crystal	space group	system	functional	remark	result	measured
NiPt2	Immm	spins alternating (001) planes	r²SCAN	-	V/N 14.0 Å³ per atom	-
Co7Na4O16	P2_1	-	r²SCAN	doubtful: two programs disagree under PBEsol	total magnetic moment per atom 0.41 μB per atom	-
In4PtIrBa2	Amm2	-1% uniaxial strain along [010]	optPBE-vdW	doubtful	density of states within about 0.2 eV of the Fermi energy 0.442 states/eV per atom	-
WSi2C3	Cmc21	-	r²SCAN	-	computed band gap Eg 0.00 eV	-
AlCuPt2	P2/m	-	HSE03	-	density of states within about 0.2 eV of the Fermi energy 0.359 states/eV per atom; mean magnitude of the group velocity on the Fermi surface 6.770 10⁵ m/s	-
PtHf3S8	P-3m1	-	rev-vdW-DF2	-	me* 0.56 mₑ	-
InMnAu2	Fm-3m	-	r2SCAN+SOC	-	total magnetic moment per atom 1.04 μB per atom	-
Au5Ba2Sb2P	P-4m2	-	vdW-DF3-opt2	-	computed band gap Eg 0.00 eV	-
CuCoIrW	F-43m	at 2 GPa	r²SCAN	-	V/N 13.2 Å³ per atom	-
double perovskite WCa3O6	-	+0.5% biaxial strain in the (100) plane	HSE06	-	length of lattice vector a 5.535 Å; lattice constant b 5.847 Å; cell parameter along the c axis 9.782 Å; crystal density 5.103 g/cm³; mean nearest-neighbor separation 2.040 Å; shortest W nearest-neighbour distance 1.912 Å	WCa3O6 (P21/c): a = 5.546, b = 5.809 Å (powder X-ray diffraction, on the paper's own axes)
Mo6AlNb	P4/mmm	+4.5% biaxial strain in the (001) plane, other dimensions held	M11-L	-	density of states within about 0.2 eV of the Fermi energy 0.974 states/eV per atom	-
Ga5NiPdSr	Imm2	-	PBEsol	-	E_form -0.51 eV per atom	-